DFT-HSE06 predicts that ScCu2Ga3 [P6/mmm] has a mean density of states in a window of roughly ±0.2 eV centred on E_F of 0.252 states/eV per atom.

TM gives CoAu₂AgIn [P3m1] a magnetization M of 0.36 μ_B/atom.

DFT-PBEsol predicts that Cs₂RbZn₃H₉ [R3̄m] has a volume per atom of 13.8 Å3/atom.

r²SCAN+D4 gives Rb₃CdH₅ [I4/mcm] (+0.8% biaxial strain in the (001) plane) a computed smallest direct gap of 3.661 eV.

HSE06+D3 gives VS₂IBr [P1̄] (on the lattice of NbS2IBr) a computed smallest direct gap of 2.109 eV.

DFT-PBEsol predicts that zinc-blende CdTe [F-43m] has a computed smallest direct gap of 0.649 eV. As measured, it has a band gap of 1.45 eV (bulk).

DFT-PBEsol gives PNSe [P32] a directionally averaged hole effective mass (harmonic mean) of 0.805 m₀, a polycrystalline shear modulus in the Voigt-Reuss-Hill approximation of 29.34 GPa, an E_Hill of 72.21 GPa, a c11 of 74.09 GPa and a c12 of 24.77 GPa.

DFT-HSE06 gives Pb₃Zn₂Se₅ [R3m] (+2% biaxial strain in the (0001) plane, other dimensions held) a computed energy gap of 1.35 eV.

DFT-PBEsol gives LiRuIn₂ [Fm3̄m] a lowest Γ-point phonon frequency excluding acoustic modes (imaginary reported as negative) of 147.0 1/cm, an electron-phonon coupling strength λ of 0.307 and an electron mean free path (EMFP) at 300 K of 10.41 nm.

DFT-PBEsol gives Au₃Cu [P4/mmm] a mean density of states in a window of roughly ±0.2 eV centred on E_F of 0.295 states/eV per atom, a mean Fermi velocity ⟨v_F⟩ of 10.94 10⁵ m/s, a Drude plasma energy ħω_p averaged over directions of 8.492 eV, a free-carrier plasma energy in the ab plane of 8.565 eV, an intraband plasma frequency ω_p (E ∥ c) of 8.343 eV and a (ρλ)_avg over directions of 8.350 10⁻¹⁶ Ω m².

MACE-MPA-0 (machine-learned potential) gives Nb3V3C5N [P4/mmm] a c44 of 119.9 GPa, a Poisson's ratio ν_H in the Hill approximation of 0.269, a longitudinal wave speed c_L in a polycrystal of 8.537 km/s, a transverse sound velocity v_t of the polycrystalline aggregate of 4.802 km/s and a Debye temperature from elastic constants of 731.6 K.

DD-RSH-CAM gives palmierite-type Sr₃V₂O₈ (-3.6% biaxial strain in the (0001) plane, other dimensions held) a computed energy gap of 7.18 eV. Experiment gives unstrained Sr3V2O8 (R-3m) a band gap of 3.45 eV (powder, 295 K, UV-visible diffuse reflectance).

DFT-HSE06 predicts that Ta₂O₅ [Cmmm] has a computed smallest direct gap of 4.205 eV. Experiment gives Ta2O5 (Amm2) a band gap of 4.0 eV (powder, diffuse reflectance).

DFT-PBEsol gives Sc2Co2RuIr [C2/m] a bulk modulus of 196 GPa.

DFT-r2SCAN predicts that Pb₄ZnS₅ [I4̄m2] has a ρ_calc of 5.557 g cm⁻³, a ⟨d_NN⟩ of 2.712 Å, a lattice constant a of 4.294 Å, a lattice parameter c of 34.18 Å and a ⟨d_NN⟩ (Pb site, 4-fold coordination) of 2.839 Å.

DFT (LDA) predicts that LaRhNiP₂ [I4̄m2] has a mean density of states in a window of roughly ±0.2 eV centred on E_F of 0.741 states/eV per atom.

DFT-PBEsol gives Cu₈Ga [I4/mmm] a bulk modulus of 161 GPa.

DFT-PBEsol gives SrAgSb [P-6m2] a lowest Γ-point phonon frequency excluding acoustic modes (imaginary reported as negative) of 52.79 1/cm.

DFT-r2SCAN predicts that YAgTe₂ [P2₁2₁2₁] has a volume per atom of 30.1 Å3/atom.

DFT-PBEsol predicts that CaGeTe₂ [R3̄m] has a volume per atom of 28.7 Å3/atom.

DFT-HSE06 predicts that Sc₃O [P6₃/mcm] (remark: doubtful: it includes the strain energy of another functional's geometry) has a ΔE_f of -1.53 eV/atom.

vdW-DF-cx predicts that dreyerite (BiVO₄) (+1.5% biaxial strain in the (001) plane) (remark: without LO-TO splitting) has an ω_max(Γ) of 845 1/cm. When unstrained BiVO4 (I41/amd) is measured, the highest zone-centre phonon is 858 cm⁻¹ (Raman).

DFT-PBEsol predicts that ordered CdS₀.₂₅Se₀.₂₅Te₀.₅ [R3m] (remark: doubtful: the gap is so narrow that the bands may be crossed or inverted) has a computed energy gap of 0.04 eV.

B1WC gives Pb₃SSeTe [P3m1] a computed energy gap of 1.22 eV.

DFT-HSE06 gives CoCuAl2 [Imm2] a volume per atom of 12.2 Å3/atom.

TASK gives ZrTiS4Br4 [C2] a directionally averaged hole effective mass (harmonic mean) of 3.354 m₀.

PBEsol+DMFT predicts that Ti₂CP [P6₃/mmc] has a maximum PM-phase persistent d-shell moment of 0.082 μ_B, a maximum equal-time d-shell moment of 1.544 μ_B and a quasiparticle mass renormalization of 1.107.

DFT-r2SCAN gives K₄SiCN₄ [C2/m] (remark: without LO-TO splitting) an ω_max(Γ) of 1965 1/cm.

DFT-PBEsol predicts that LaYV₂O₈ [I4̄] (remark: without LO-TO splitting) has an ω_max(Γ) of 833 1/cm.

N12 gives HfTe2 [P63mc] (at 6 GPa) a computed energy gap of 0.00 eV.

DFT-PBEsol predicts that LaAuSn [P6₃mc] (+1% biaxial strain in the (0001) plane) has a lowest Γ-point phonon frequency excluding acoustic modes (imaginary reported as negative) of 57.29 1/cm.

DFT-PBEsol predicts that Fr₂CuAgS₄ [Amm2] has a directionally averaged hole effective mass (harmonic mean) of 1.805 m₀, a polycrystalline shear modulus in the Voigt-Reuss-Hill approximation of 4.22 GPa, an E_Hill of 11.67 GPa, a max. Γ phonon freq. (computed cell) of 392.6 1/cm, a Poisson's ratio ν_H in the Hill approximation of 0.384 and a longitudinal wave speed c_L in a polycrystal of 2.300 km/s.